DFT results

## MoNbSe3Te (P3m1), (0001) in-plane biaxial strain of +2%
rev-vdW-DF2 results
mean atomic volume: 23.1 Å^3/atom

## CuIrGe2 (Pnnm)
GGA-PBE results
mean atomic volume: 16.4 Å^3/atom

## alpha-quartz silicon(IV) oxide, -2.4% strain applied along the [0001] axis
non-SCC DFTB (tight binding) results
mean atomic volume: 12.0 Å^3/atom
experiment: unstrained SiO2 (P3121): volume 12.58 Å³/atom (diffraction)

## Ga2CaAs2 (R-3m), +2% strain applied along the [11-20] axis
GGA-PBE results
mean atomic volume: 24.0 Å^3/atom

## In6NP2As3 (P3m1)
GFN1-xTB (tight binding) results
mean atomic volume: 25.5 Å^3/atom

## PCoO3 (P4mm), at 5 GPa
PET-MAD-S 1.6 (machine-learned potential) results
mean atomic volume: 9.7 Å^3/atom

## Ti3SrBa2O9 (P-3m1)
rigid-ion Morse (force field) results
mean atomic volume: 12.6 Å^3/atom

## TaVN2 (P-6m2), P-6m2 order with 33% unlike pairs
PET-MAD-S 1.6 (machine-learned potential) results
mean atomic volume: 11.3 Å^3/atom

## CaCuSnO4 (I4mm), at 3 GPa
GGA-PBEsol results
mean atomic volume: 11.4 Å^3/atom

## Rb2FBr (P4/mbm)
PET-OMAD-S (machine-learned potential) results
mean atomic volume: 29.7 Å^3/atom

## Cd2STe (R-3m)
GGA-PBEsol results
mean atomic volume: 23.3 Å^3/atom

## CsCl-type AlSc, (001) in-plane biaxial strain of +2.4%
GGA-PBE results
mean atomic volume: 19.6 Å^3/atom

## wurtzite indium mononitride
GGA-PBE results
mean atomic volume: 16.1 Å^3/atom
experiment: volume 15.39 Å³/atom (diffraction)

## cubic zirconium(IV) oxide (Fm-3m)
GGA-PBEsol results
mean atomic volume: 10.8 Å^3/atom
experiment: volume 10.99 Å³/atom (diffraction)

## NaMn2InSe4 (I-42m)
optB88-vdW results
mean atomic volume: 27.7 Å^3/atom

## MnAuK2F6 (Fm-3m)
MACE-MPA-0 (machine-learned potential) results
mean atomic volume: 16.7 Å^3/atom

## Al4As3Sb (R3m), +3.6% biaxial strain in the (10-10) plane
GGA-PBEsol results
mean atomic volume: 25.6 Å^3/atom

## Ti2Hf (C2/m), +1.2% strain applied along the [001] axis
PET-OMat-S (machine-learned potential) results
mean atomic volume: 19.2 Å^3/atom

## SnSiO4 (C2)
GGA-PBE results
mean atomic volume: 18.4 Å^3/atom

## B2NP (P3m1), -0.5% strain applied along the [1-100] axis
GFN1-xTB (tight binding) results
mean atomic volume: 8.9 Å^3/atom

## ZnHgSe2 (P63mc)
DFT-LDA results
mean atomic volume: 24.8 Å^3/atom

## monoclinic AlGaO3
RPBE results
mean atomic volume: 10.7 Å^3/atom

## NiSi3P4 (I-42m)
MACE-MPA-0 (machine-learned potential) results
mean atomic volume: 17.4 Å^3/atom
experiment: volume 17.22 Å³/atom (diffraction)

## Zn2SnGeO6 (R3)
SevenNet-l3i5 (machine-learned potential) results
mean atomic volume: 10.9 Å^3/atom

## Au3KS2 (C2/m)
PET-MAD-S 1.6 (machine-learned potential) results
mean atomic volume: 26.7 Å^3/atom

## 4H-carborundum (P63mc), (0001) in-plane biaxial strain of -2.4%
DFT-LDA results
mean atomic volume: 9.7 Å^3/atom
experiment: unstrained SiC (R3m): volume 10.33 Å³/atom (diffraction)

## AgHf2 (I4/mmm)
DFT-LDA results
mean atomic volume: 19.3 Å^3/atom

## WTiHfC (P-6m2)
r²SCAN results
mean atomic volume: 15.1 Å^3/atom

## Sr2NbTiO6 (P4/mmm), -3% biaxial strain in the (110) plane
PET-OMAD-S (machine-learned potential) results
mean atomic volume: 12.0 Å^3/atom

## SnAl2SrO6 (I-42m)
MACE-MPA-0 (machine-learned potential) results
mean atomic volume: 10.7 Å^3/atom

## ReMoS4 (P-6m2)
r2SCAN+rVV10 results
mean atomic volume: 18.1 Å^3/atom

## In5PAs4 (Cm), -3% biaxial strain in the (001) plane
r²SCAN results
mean atomic volume: 27.0 Å^3/atom